GGA-PBEsol predicts that zinc-blende GaN (under uniaxial strain of +1.5% in the [111] direction) has a unit-cell edge length a of 4.511 Å, a density of 6.058 g/cc, a mean nearest-neighbour distance of 1.950 Å, a shortest Ga–X distance (X in the first shell) of 1.950 Å, a longest Ga–X distance (X = first-shell neighbor) of 1.963 Å and an average strain perpendicular to the loading direction of -0.258 %. When unstrained GaN (zincblende, F-43m) is measured, a = 4.53 Å and the density is 6.095 g/cm³.
PBE+D3(BJ) gives Sn2TiS6 (space group P-3m1, no. 164) ((0001)-plane biaxial strain: -1.2%) a unit-cell edge length a of 3.535 Å, a c lattice constant of 17.30 Å, a density of 4.235 g/cc, a mean nearest-neighbour distance of 2.515 Å, a shortest Ti–X distance (X in the first shell) of 2.450 Å and a longest Ti–X distance (X = first-shell neighbor) of 2.450 Å.
GGA-PBEsol predicts that Al2Ga2PSb3 (space group Pm, no. 6) has a unit-cell edge length a of 6.935 Å, a b-axis length of 4.210 Å, a c lattice constant of 7.298 Å, a density of 4.595 g/cc, a mean nearest-neighbour distance of 2.519 Å and a conventional unit-cell parameter β of 90.07 deg.
GGA-PBE gives Ti3SiO8 (space group C2/m, no. 12) ((001)-plane biaxial strain: -0.8%) a unit-cell edge length a of 8.966 Å, a b-axis length of 5.780 Å, a c lattice constant of 4.594 Å, a density of 4.181 g/cc, a mean nearest-neighbour distance of 1.862 Å and a shortest Ti–X distance (X in the first shell) of 1.917 Å.
PBE+D3(BJ) gives Sn2HfS6 (space group C2/m, no. 12) (at p = 4.5 GPa) a unit-cell edge length a of 12.46 Å, a b-axis length of 3.583 Å, a c lattice constant of 8.346 Å, a density of 5.535 g/cc, a mean nearest-neighbour distance of 2.534 Å and a shortest S–X distance (X in the first shell) of 2.519 Å.
GGA-PBE gives B82 InNi2 (at p = 2.5 GPa) a unit-cell edge length a of 4.287 Å, a c lattice constant of 5.213 Å, a density of 9.292 g/cc, a mean nearest-neighbour distance of 2.519 Å and a mean first-shell distance at the Ni site of 2.728 Å. Measurements on InNi2 (ε, NiAs (B8) type, P63/mmc) at ambient pressure find a = 4.179, c = 5.131 Å (33.3 at.% In).
GGA-PBE predicts that a sheet of Ge2SSe has a unit-cell edge length a of 3.825 Å, a b-axis length of 4.393 Å, a mean nearest-neighbour distance of 2.468 Å and a geometric thickness (center to center of the outermost atoms) of 2.493 Å.
GGA-PBEsol gives Nb7TaC8 (space group P2/m, no. 10) a unit-cell edge length a of 5.450 Å, a b-axis length of 3.142 Å, a c lattice constant of 10.43 Å, a density of 8.752 g/cc, a mean nearest-neighbour distance of 2.220 Å and a conventional unit-cell parameter β of 99.97 deg.
rev-vdW-DF2 predicts that 2H-WTe2 (space group P63/mmc, no. 194) ((0001)-plane biaxial strain: +2.4%) has a unit-cell edge length a of 3.621 Å, a c lattice constant of 13.95 Å, a density of 9.209 g/cc, a mean nearest-neighbour distance of 2.752 Å, a shortest Te–X distance (X in the first shell) of 2.752 Å and a longest Te–X distance (X = first-shell neighbor) of 2.752 Å. As measured, unstrained WTe2 (Pmn21) has a density of 9.4 g/cm³.
PBE+D3(BJ) gives 1T-NbSe2 ((0001)-plane biaxial strain: -2%) a unit-cell edge length a of 3.358 Å, a c lattice constant of 6.174 Å, a density of 6.909 g/cc, a mean nearest-neighbour distance of 2.585 Å, a shortest Nb–X distance (X in the first shell) of 2.585 Å and a longest Nb–X distance (X = first-shell neighbor) of 2.585 Å. In experiments on unstrained NbSe2 (1T, P-3m1), a = 3.53, c = 6.29 Å. In experiments on unstrained NbSe2 (4H), the density is 6.46 g/cm³.
PBE+U predicts that zircon VLuO4 has a unit-cell edge length a of 7.064 Å and a c lattice constant of 6.278 Å. Experiment gives it a = 7.024, c = 6.232 Å (zircon type).
PBE+U gives YFeSi2O7 (space group C2) a unit-cell edge length a of 6.658 Å, a b-axis length of 8.582 Å, a c lattice constant of 4.692 Å and a conventional unit-cell parameter β of 101.1 deg.
GGA-PBEsol predicts that VNbO4 (space group Cmmm) (+3.6% biaxial strain in the (001) plane) has a unit-cell edge length a of 6.805 Å, a b-axis length of 6.900 Å, a c lattice constant of 2.868 Å, a density of 5.125 g/cc, a mean nearest-neighbour distance of 1.991 Å and a shortest Nb–X distance (X in the first shell) of 2.016 Å.
DFT-LDA predicts that Ge3Si5 (space group Amm2, no. 38) (under uniaxial strain of -2.4% in the [010] direction) has a unit-cell edge length a of 3.885 Å, a b-axis length of 7.566 Å, a c lattice constant of 11.04 Å, a density of 3.667 g/cc, a mean nearest-neighbour distance of 2.346 Å and a shortest Si–X distance (X in the first shell) of 2.330 Å.
GGA-PBEsol predicts that Sn2Ni3Ag2 (space group Cm, no. 8) has a unit-cell edge length a of 11.95 Å, a b-axis length of 4.009 Å, a c lattice constant of 5.152 Å, a density of 9.199 g/cc, a mean nearest-neighbour distance of 2.507 Å and a conventional unit-cell parameter β of 113.0 deg.
PBE+U predicts that Co2TeO6 (space group P42/mnm, no. 136) has a unit-cell edge length a of 4.569 Å and a c lattice constant of 9.220 Å.
GGA-PBEsol predicts that TiZr2HfN2 (space group Amm2, no. 38) has a unit-cell edge length a of 3.197 Å, a b-axis length of 7.618 Å, a c lattice constant of 7.215 Å, a density of 8.255 g/cc and a mean nearest-neighbour distance of 2.165 Å.
GGA-PBEsol predicts that fcc Co has a unit-cell edge length a of 3.466 Å, a density of 9.398 g/cc and a mean nearest-neighbour distance of 2.451 Å. Measurements on Co (Fm-3m) find a = 3.544 Å (fcc, high-temperature phase) and a density of 8.7 g/cm³ (β, fcc (A1), 291 K).
GGA-PBEsol predicts that Pt2ZrLi (space group Fm-3m, no. 225) has a unit-cell edge length a of 6.343 Å, a density of 12.71 g/cc, a mean nearest-neighbour distance of 2.747 Å, a shortest Zr–X distance (X in the first shell) of 2.747 Å and a longest Zr–X distance (X = first-shell neighbor) of 2.747 Å.
GGA-PBEsol gives NiCo3Si8 (space group Cmmm, no. 65) (under uniaxial strain of -1% in the [010] direction) a unit-cell edge length a of 7.547 Å, a b-axis length of 10.55 Å, a c lattice constant of 3.778 Å, a density of 5.083 g/cc, a mean nearest-neighbour distance of 2.292 Å and a shortest Co–X distance (X in the first shell) of 2.287 Å.
r²SCAN gives Al6MoNb (space group Cmmm, no. 65) a unit-cell edge length a of 5.378 Å, a b-axis length of 8.444 Å, a c lattice constant of 5.381 Å, a density of 4.767 g/cc and a mean nearest-neighbour distance of 2.685 Å.
GGA-PBEsol predicts that SnZrPb2O6 (space group I4/m, no. 87) (at p = 16 GPa) has a unit-cell edge length a of 5.570 Å, a c lattice constant of 8.136 Å, a density of 9.478 g/cc, a mean nearest-neighbour distance of 2.120 Å, a shortest O–X distance (X in the first shell) of 2.008 Å and a longest O–X distance (X = first-shell neighbor) of 2.044 Å.
GGA-PBE gives YSc2N3 (space group P-3m1) (-1.6% uniaxial strain along [1-100]) a unit-cell edge length a of 3.254 Å, a c lattice constant of 8.076 Å, a density of 4.904 g/cc, a mean nearest-neighbour distance of 2.286 Å, a shortest Y–X distance (X in the first shell) of 2.373 Å and a longest Y–X distance (X = first-shell neighbor) of 2.387 Å.
GGA-PBEsol predicts that SnCoAg2 (space group P4/nmm, no. 129) has a unit-cell edge length a of 4.082 Å, a c lattice constant of 7.668 Å, a density of 10.22 g/cc, a mean nearest-neighbour distance of 2.687 Å, a shortest Co–X distance (X in the first shell) of 2.572 Å and a longest Co–X distance (X = first-shell neighbor) of 2.887 Å.
GGA-PBEsol predicts that Zn2SeTe (space group P2, no. 3) has a unit-cell edge length a of 7.116 Å, a b-axis length of 4.109 Å, a c lattice constant of 9.283 Å, a density of 6.192 g/cc, a mean nearest-neighbour distance of 2.521 Å and a conventional unit-cell parameter β of 90.18 deg.
GGA-PBEsol predicts that InAl2Sc3N6 (space group C2/m, no. 12) ((001)-plane biaxial strain: -1.5%) has a unit-cell edge length a of 9.669 Å, a b-axis length of 4.317 Å, a c lattice constant of 6.248 Å, a density of 5.189 g/cc, a mean nearest-neighbour distance of 2.090 Å and a shortest N–X distance (X in the first shell) of 2.019 Å.
GGA-PBE gives Ni2SiO4 (space group Fd-3m, no. 227) (NSP calculation) a unit-cell edge length a of 8.100 Å, a density of 5.235 g/cc and a mean nearest-neighbour distance of 1.788 Å. Measurements on Ni2SiO4 (spinel, Fd-3m) find a density of 5.35 g/cm³ (298 K, X-ray). Measurements on Ni2SiO4 (γ (spinel), Fd-3m) find a = 8.043 Å (296 K, X-ray diffraction).
r²SCAN predicts that GeSe (space group P63mc, no. 186) (at p = 2 GPa) has a unit-cell edge length a of 4.692 Å, a c lattice constant of 5.690 Å, a density of 4.641 g/cc and a mean nearest-neighbour distance of 2.558 Å. In the lab, GeSe (Pnma) at ambient pressure shows a density of 5.6 g/cm³.
GGA-PBEsol predicts that Li6S2HI (space group C2, no. 5) has a unit-cell edge length a of 6.664 Å, a b-axis length of 6.034 Å, a c lattice constant of 9.033 Å, a density of 2.150 g/cc, a mean nearest-neighbour distance of 2.205 Å and a conventional unit-cell parameter β of 96.30 deg.
GGA-PBE predicts that ZnMgO2 (space group P-4m2, no. 115) has a unit-cell edge length a of 3.283 Å, a c lattice constant of 4.549 Å, a density of 4.121 g/cc, a mean nearest-neighbour distance of 1.992 Å, a shortest O–X distance (X in the first shell) of 1.987 Å and a longest O–X distance (X = first-shell neighbor) of 2.007 Å.
GGA-PBEsol predicts that ThCr2Si2-type Ru2BaAs2 (space group I4/mmm, no. 139) has a unit-cell edge length a of 4.146 Å, a c lattice constant of 12.05 Å, a density of 7.845 g/cc and a mean nearest-neighbour distance of 2.615 Å. In the lab, it shows a = 4.152, c = 12.25 Å (ThCr2Si2-type tetragonal, 300 K, powder XRD).
r²SCAN predicts that LiSbSe2 (space group I41/amd, no. 141) has a unit-cell edge length a of 5.657 Å, a c lattice constant of 11.47 Å, a density of 5.189 g/cc, a mean nearest-neighbour distance of 2.829 Å, a shortest Se–X distance (X in the first shell) of 2.829 Å and a longest Se–X distance (X = first-shell neighbor) of 2.886 Å.